formula	symmetry	system	method	remark	result	observed
W2SSe3	P3m1	-0.5% uniaxial strain along [1-100]	PBE+D3(BJ)	-	m_h* (harmonic average over directions) 0.794 m0; E_strain 0.333 meV atom⁻¹; tension-positive uniaxial stress -1.039 GPa	-
WGeSiO6	P2	at 3 GPa	rev-vdW-DF2	-	theoretical minimum vertical band gap 2.622 eV	-
Zr2NbCN2	P-3m1	-	PET-OMat-S (machine-learned potential)	-	formation energy per atom -1.3 eV/atom	-
IrRhPt6	P-6m2	-	r2SCAN+D3(BJ)+SOC	-	density of states within about 0.2 eV of the Fermi energy 1.544 states/eV per atom	-
ZrFe6Ge6	P6/mmm	no spin	LDA	doubtful: it includes the strain energy of another functional's geometry	ΔE relative to the FM-initialized calculation 34.77 meV per Fe atom	-
K8Te3Se	Pm-3m	-	WC	-	electron effective mass m* 0.31 m0	-
InAu2N	P4/mmm	-	RPBE	-	bulk modulus B 47 GPa	-
PbV2O6	Pnma	+2.4% shear strain between [001] and [010]	PBEsol	-	mean distance to the closest neighbouring atom 1.805 Å; shortest center-to-vertex distance in the O coordination polyhedron 1.615 Å; longest center-to-vertex distance in the O coordination polyhedron 2.043 Å	-
Li2Nb2O3Te3	R3	-	SevenNet-l3i5 (machine-learned potential)	-	formation energy per atom -1.3 eV/atom	-
TiTa2Nb3N6	P3m1	-	rev-vdW-DF2	-	density of states within about 0.4 eV of the Fermi energy 0.304 states/eV per atom	-
PtCuTe2	P4/mmm	-	PET-OMat-S (machine-learned potential)	-	bulk modulus B 91 GPa	-
Cd4SeTe3	Cm	+1.2% biaxial strain in the (100) plane	Stillinger-Weber (force field)	-	V/N 33 Å³/atom	-
HfRhGe	P-62m	-	MACE-MPA-0 (machine-learned potential)	-	V/N 17 Å³/atom	-
InAlO3	R3m	-	PBE	-	wavenumber of the lowest-lying optical phonon at the Brillouin zone centre (negative if imaginary) 176.8 cm⁻¹; mean electronic dielectric constant ε_∞ 4.030; direction-averaged n(0) 2.007; birefringence (n_e − n_o) -0.065	-
ilmenite NaSbO3	-	-	HSE06@PBE	-	theoretical E_gap 4.5 eV	band gap 3.6 eV (ilmenite)
ScBi2AlO6	R3	-	AM05	doubtful	m_h* (harmonic average over directions) 1.880 m0	-
HfW2MoN4	P-6m2	-	MS2	-	density of states within about 0.2 eV of the Fermi energy 0.386 states/eV per atom	-
Co2Cu3	R-3m	+0.5% biaxial strain in the (0001) plane	PBE	-	theoretical E_gap 0.0 eV	-
FeO	Fm-3m	started as rocksalt	PBE	-	formation energy per atom -0.9 eV/atom	formation enthalpy -272 kJ/mol (powder, tabulated thermochemical value)
anti-CdI2-type Ta2C	-	-1.2% biaxial strain in the (0001) plane	PBEsol	-	wavenumber of the lowest-lying optical phonon at the Brillouin zone centre (negative if imaginary) 129.3 cm⁻¹	-
GeS2	P42/nmc	-	PBE+D3(BJ)	-	a 3.490 Å; cell parameter along the c axis 10.83 Å; density 3.444 g/cm^3; mean distance to the closest neighbouring atom 2.254 Å	a = 3.469, c = 10.975 Å (powder, Rietveld refinement); GeS2 (orthorhombic, Fdd2): density 3.01 g/cm³ (298 K)
Si4C3Ge	P-4m2	-	r2SCAN	-	density of states within about 0.2 eV of the Fermi energy 0.170 states/eV per atom	-
HfSiC2	P6_3mc	-	HSE03	-	theoretical E_gap 1.6 eV	-
rock salt YAs	Fm-3m	-	MACE-MPA-0 (machine-learned potential)	-	formation energy per atom -1.6 eV/atom	formation enthalpy -77.4 kcal/mol (NaCl structure)